DFT results

perovskite-type Rh$_3$NdB
functional: DFT (PBEsol)
D$_{calc}$: 10.52 g/cm3
average nearest-neighbor distance: 2.265 Å
lattice parameter a: 4.183 Å
mean bond length between the Nd site and its 12 nearest neighbours: 2.958 Å
expt.: a = 4.206 Å (cubic perovskite, powder XRD)

CH$_3$Cl (No. 14), at 4 gigapascals
functional: rVV10
D$_{calc}$: 1.763 g/cm3
average nearest-neighbor distance: 1.232 Å
shortest Cl nearest-neighbour distance: 1.800 Å
first-shell Cl bond distance (max.): 1.800 Å
volumetric strain: -21.45 %